Formula	Symmetry	experimental value	Method	Volume [Å³ per atom]
BaGaB4O8(OH)·H2O	C2/c	BaGaB4H3O10 (P-1): volume 10.79 Å³/atom (296 K, diffraction)	r2SCAN	10.8